r2SCAN+D3(BJ) run on LiRhS₂ [P-3m1], +3% [0001]/[1-100] shear strain (remark: without LO-TO splitting) finished: highest phonon wavenumber at q = 0 (without LO–TO splitting) = 347 cm^-1
DFT (r2SCAN) run on MgScTiCSn [Pmmm] finished: lowest optical phonon frequency at Γ (imaginary shown as negative) = 125.7 cm^-1
HSE12 run on MgAl3 [Fmmm] finished: calculated E_gap = 0.00 eV
DFT-PBEsol run on Sr₂ZrTiO₆ [C2/m], (001) plane strained biaxially by +0.8% (remark: without LO-TO splitting) finished: highest phonon wavenumber at q = 0 (without LO–TO splitting) = 796 cm^-1
DFT-PBEsol run on Tl₂H₂IBr₃ [Fmm2] finished: me* = 0.27 m_0
hybrid DFT (HSE06) run on InGa₃N₄ [P3m1] finished: calculated lowest direct bandgap = 1.883 eV [measured: InGa3N4 (alloy, P63mc): band gap = 2.55 eV (film, 105 nm, 295 K, optical transmission)]
GLLB-SC run on MgSe₂ [Pnnm] finished: calculated lowest direct bandgap = 2.320 eV
DFT (r2SCAN) run on zinc-blende beryllium telluride finished: unit-cell parameter a = 5.657 Å, mass per unit volume = 5.012 g/cc, mean NN distance = 2.450 Å, shortest interatomic distance involving Be = 2.450 Å [measured: a = 5.59 Å (zincblende), density = 5.1 g/cm³ (zincblende)]